Simulation summary

RhMg₂Nd (Cmcm) was studied in r2SCAN, where its E_form equals -0.5 eV per atom.
SnPtNd (Pnma) was studied in r2SCAN, where its E_form equals -1.1 eV per atom.
Within r2SCAN, PbTh (Fm-3m) is found to have an E_form of -0.5 eV per atom.
SnO (P213) was studied in r2SCAN, where its E_form equals -1.3 eV per atom. Experiment gives SnO (P4/nmm) a formation enthalpy of -68.4 kcal/mol (single crystal, 298 K).
Within r2SCAN, Zn₂Pr₄P₂O₅ (P6₃mc) is found to have an E_form of -2.6 eV per atom.
SnTe₂O₆ (P-3) was studied in r2SCAN, where its E_form equals -1.2 eV per atom.
Al₃LaGe (P4/mmm) was studied in PBE, where its E_form equals -0.4 eV per atom.
K2Pd3Sb (R-3m) was studied in r2SCAN, where its E_form equals -0.4 eV per atom.
OsSi (Pm-3m) was studied in PBE, where its E_form equals -0.3 eV per atom. In experiments on OsSi (P213), the formation enthalpy is -65.2 kJ/mol (298 K).
NbCsB₂O₆ (Pmn2₁) was studied in r²SCAN+rVV10, where its E_form equals -2.7 eV per atom.
Li₈O₁₀P₂ (C2/m) was studied in r2SCAN, where its E_form equals -2.3 eV per atom.
CuGaCl4 (P222) was studied in r2SCAN, where its E_form equals -1.1 eV per atom.
Within r2SCAN, VAg₂LiO₄ (Pmn2₁) is found to have an E_form of -1.7 eV per atom.
BeGa2I4 (P21) was studied in r2SCAN, where its E_form equals -0.5 eV per atom.
Within r2SCAN, β-MoGe₂ is found to have an E_form of -0.1 eV per atom.
Cs₂S (R-3m) was studied in rev-vdW-DF2, where its E_form equals -1.1 eV per atom. In experiments on Cs2S (Pnma), the formation enthalpy is -359.8 kJ/mol, or -1.243 eV/atom (single crystal, 298 K).
Within r²SCAN+rVV10, Ba3Al2Si2H4 (R-3m) is found to have an E_form of -0.6 eV per atom.
NdOCl (P4/nmm) was studied in r2SCAN, where its E_form equals -3.4 eV per atom. In experiments on NdOCl (P4/nmm), the formation enthalpy is -1000 kJ/mol (powder, average of published experimental values).
Within PBE, AcPt3Al2 (P6/mmm) is found to have an E_form of -1.1 eV per atom.
GaLiSi₂N₄ (I-4) was studied in r2SCAN, where its E_form equals -1.1 eV per atom.
Within r2SCAN, In₅AgS₈ (F-43m) is found to have an E_form of -0.7 eV per atom.
A15 Mo₃Si (Pm-3n) was studied in r2SCAN, where its E_form equals -0.3 eV per atom. In the lab, Mo3Si (Pm-3n) shows a formation enthalpy of -116.3 kJ/mol (cubic, 298 K).
InIO₅ (C2/m) was studied in HSE06+D3, where its E_form equals -0.5 eV per atom.
TlAsO₃ (R-3) was studied in vdW-DF3-opt2, where its E_form equals -1.2 eV per atom.